Formula & Space group & Case & Functional & Result & expt. \\
\hline
NbIr & P4/mmm & Sc substituting for Nb, 1 in 16 & r²SCAN & lattice constant a 2.876 Å; lattice constant c 3.844 Å; mean distance from the doped site to its 12 nearest neighbours 2.860 Å; change in volume per atom 0.396 % & - \\
Cu2ZnSnS4 & I-42m & - & HSE06 & lattice constant a 5.434 Å; lattice constant c 10.94 Å & a = 5.434, c = 10.856 Å (single crystal, single-crystal diffraction) \\